According to DFT (PBEsol), Pb₄Se₃Te (space group #123) has a volume of 30 Å³/atom.
At the HSE06+D3(BJ) level, a neutral vacant sulfur site (next to 3 Ta) in Hf₂S₂Se₄Ta (space group #156) (36-atom supercell, referenced to the pure elements) (remark: doubtful: it includes the strain energy of another functional's geometry) shows a formation energy of 2.7 eV.
According to DFT (r2SCAN), a SeTi(112̄0) slab (space group #187) (11.8-Å-thick slab) has a work function of 3.8 eV.
At the r²SCAN+D3(BJ)-ATM level, a Cd₂MgSTe₂(010) slab (space group #8) (8.8-Å-thick slab) shows a surface energy of 0.4 J/m2.
According to DFT (r2SCAN), a neutral vacant gallium site (site 4 of 4) in As₆Ga₄In₃P (space group #1) (28 atoms per supercell) has a mean outward shift of the defect site's first shell of neighbours of -0.180 Å and a largest shift of a host atom of 0.399 Å.
At the PET-OMat-S (machine-learned potential) level, a Fe₄Pt₅(110) slab (space group #139) (5.7-Å-thick slab) shows a surface energy of 2.3 J/m2.
At the vdW-DF2 level, B₂C₂Sm (space group #127) shows a theoretical band gap of 0.0 eV.
According to DFT-LDA, an AlTi₂(101̄0) slab (space group #194) (7.8-Å-thick slab) (remark: doubtful: it includes the strain energy of another functional's geometry) has a surface energy of 2.5 J/m2.
At the DFT (r2SCAN) level, cadmium-site germanium in wurtzite CdS (space group #186) (site fraction 1/18) shows a substitution energy of 2.0 eV.
According to SevenNet-0 (machine-learned potential), a neutral vacant titanium site in 3R-LiS₂Ti (space group #166) (52-atom supercell, referenced to the pure elements) has a formation energy of 3.0 eV.
According to DFT (r2SCAN), Al₂Pd₅Y (space group #139) has a formation energy of -1.0 eV/atom.
According to PET-OMat-S (machine-learned potential), GeMoSi (space group #123) has a volume of 14 Å³/atom.
According to MVS, PtTe (space group #166) has a density of states within about 0.4 eV of the Fermi level of 0.416 states/eV per atom.
At the DFT (r2SCAN) level, GeRu₅Ti₄ (space group #123) shows a formation energy of -0.7 eV/atom.
According to vdW-DF-cx, a sheet of Se₄SnZr (space group #31) (3L) has a work function of 6.0 eV.
At the DFT (PBEsol) level, the (101) surface of Sc4Zn (space group I4/mmm) (12.7 Å film) shows a theoretical band gap of 0.0 eV.
At the LAK level, a neutral Sn vacancy (next to 4 Ge) in Sn3Ge8Si (space group Pmm2) (24-atom cell, from the pure elements) (remark: doubtful: it includes the strain energy of another functional's geometry) shows a formation energy of 2.4 eV.
At the DFT (r2SCAN) level, a NiPt₂Ru₃(112̄0) slab (space group #156) (4.1-Å-thick slab) (remark: doubtful) shows a work function of 4.8 eV.
According to DD-r²SCANH, a neutral vacant bismuth site in BiCuS₃Sr (space group #63) (36 atoms per supercell) has a theoretical widest gap near the Fermi level of 1.546 eV, a theoretical gap between filled and empty levels of 0.557 eV, a net spin moment of the cell of 3 μB and a largest spin moment on one atom of 0.332 μB.
At the hybrid DFT (HSE06) level, Ga₂In₆O₈Pt (space group #225) shows a lattice constant a of 10.02 Å, a density of 7.603 g/cm³, a mean distance to the nearest neighbour of 2.058 Å and a mean distance from Ga to its 4 nearest neighbours of 1.889 Å. In the lab, it shows a = 10.013 Å (powder, diffraction).
According to PBEsol+DMFT, RhCo3 (space group Pm-3m) has a largest lasting moment of a d shell in the paramagnet of 0.736 μB, a largest instantaneous moment of a d shell of 1.639 μB and a mass enhancement of the quasiparticles of 2.055.
According to DFT (r2SCAN), IrNi6Cu3Ag2 (space group Immm) (remark: doubtful) has a formation energy of 0.2 eV/atom.
According to MS-B86bl, an AuMg₂Sn(110) slab (space group #123) (13.8-Å-thick slab) (remark: doubtful: it includes the strain energy of another functional's geometry) has a surface energy of 0.7 J/m2.
At the DFT (PBEsol) level, Zn substituting for Fe in Fe2AlGe (space group Fm-3m) (1 in 16) shows a density of states within about 0.4 eV of the Fermi level of 0.780 states/eV per atom, a largest spin moment on one atom of 0.000 μB and a spin polarisation near the Fermi level of -0.94 %.
At the HSE06+D3(BJ) level, a sheet of RhNbSe2Te2 (space group Pm) (2 layers) shows a density of states within about 0.2 eV of the Fermi level of 0.083 states/eV per atom.
According to MACE-MPA-0 (machine-learned potential), Ta8Co3NiAl12 (space group R-3m) has a formation energy of -0.4 eV/atom.
At the DFT (r2SCAN) level, AlIn₆P₆Sb (space group #160) shows a lattice constant a of 4.192 Å and a lattice constant c of 72.25 Å.
At the DFT-LDA level, an Al₂AsBi(110) slab (space group #122) (8.5-Å-thick slab) shows an ionization potential of 5.0 eV.
According to r²SCAN+rVV10, an Ag₈MgSn₂(110) slab (space group #12) (7.9-Å-thick slab) (remark: doubtful: it includes the strain energy of another functional's geometry) has a surface energy of 1.2 J/m2.
At the r²SCAN+rVV10 level, FeO₆RuSr (space group #149) (remark: doubtful: it includes the strain energy of another functional's geometry) shows a formation energy of -1.7 eV/atom.
At the DFT (r2SCAN) level, a (001) film of Ni₄Pt₅ (~8 Å thick ({210} of the parent cubic lattice), outermost Ni replaced by Au) shows a density of states within about 0.2 eV of the Fermi level of 0.936 states/eV per atom, a spin polarisation near the Fermi level of -41.23 % and a largest spin moment on one atom of 0.932 μB.
According to hybrid DFT (HSE06), Pd substituting for Ti in tetragonal SrTiO3 (space group I4/mcm) (1 in 8) has a theoretical widest gap near the Fermi level of 2.574 eV and a theoretical gap between filled and empty levels of 2.574 eV. Experimentally, undoped SrTiO3 (perovskite, I4/mcm) has a band gap of 3.26 eV (single crystal, 3 K, optical absorption).